Simulation summary

* Mg2SiO4 in Fd-3m: r2SCAN volume per atom 9 Å³ per atom [measured: volume = 9.36 Å³/atom (diffraction)]
* gamma-copper(I) iodide in No. 216, compare: mixture: RPBE RPBE equilibrium volume 29.73 Å³ per atom, E_form (GGA-RPBE) -0.128 eV/atom [measured: volume = 29.08 Å³/atom (diffraction), formation enthalpy = -67.77 kJ/mol (powder, 298.15 K, assessed thermochemical data)]
* KCu2Cl4F in No. 2: r²SCAN+rVV10 maximum local magnetic moment 0.61 Bohr magnetons, magnetisation μ0M 0.00 T
* FeGa2S5 in Pnnm: r²SCAN+rVV10 net magnetic moment μ 0.0 Bohr magnetons per atom
* LaAlGe3 in R3m: r2SCAN net magnetic moment μ 0.0 Bohr magnetons per atom
* AsTeBr in F-43m: r²SCAN+rVV10 bulk elastic modulus 25 GPa
* MgB in No. 63: r2SCAN ΔHf 0.0 eV/atom
* Mn2MoO6 in No. 2: HSE06 volume per atom 11 Å³ per atom
* Ta2Mo2C3 in R-3m: r2SCAN net magnetic moment μ 0.0 Bohr magnetons per atom
* CaMnZnP2(11-1) surface in No. 10: r2SCAN ionization potential (IP) 4.1 eV
* CaTe (calcium telluride) in No. 194: r2SCAN shear elastic modulus 26 GPa, Young's modulus E 63 GPa
* Fe4N (tetrairon nitride) in No. 149: PBEsol net magnetic moment μ 1.5 Bohr magnetons per atom [measured: Fe4N (Pm-3m): saturation moment per atom = 1.78 μB]